MgCd2ZnSe4 (space group P3m1) by DFT-LDA → calculated direct gap E_g,dir 0.649 eV
K2CdSiS3Te (space group Cm, #8), cell parameters taken from Ag2CdSiS3Te by HSE06 hybrid DFT → calculated direct gap E_g,dir 2.434 eV
KTaO3 (space group Pm-3m, #221), +1.8% [001]/[110] shear strain by DFT-LDA → calculated direct gap E_g,dir 2.634 eV [observed: unstrained KTaO3 (Pm-3m): smallest direct gap = 4.15 eV (295 K, spectroscopic ellipsometry)]
Ba2ScO3F (space group P4/nmm, #129) by r2SCAN+D3(BJ)-ATM → calculated direct gap E_g,dir 4.188 eV
Ag2PbO2 (space group C2/c), -2.4% biaxial strain in the (010) plane by HSE06 hybrid DFT → calculated direct gap E_g,dir 2.660 eV
MgZn4SSe4 (space group R3m), at 3 GPa by HSE06 hybrid DFT → calculated direct gap E_g,dir 2.757 eV
HgMoO4 (space group C2/c, #15) by HSE06 hybrid DFT → calculated direct gap E_g,dir 4.057 eV
KTl2NbSe4 (space group I-42m) by vdW-DF-cx → calculated direct gap E_g,dir 1.839 eV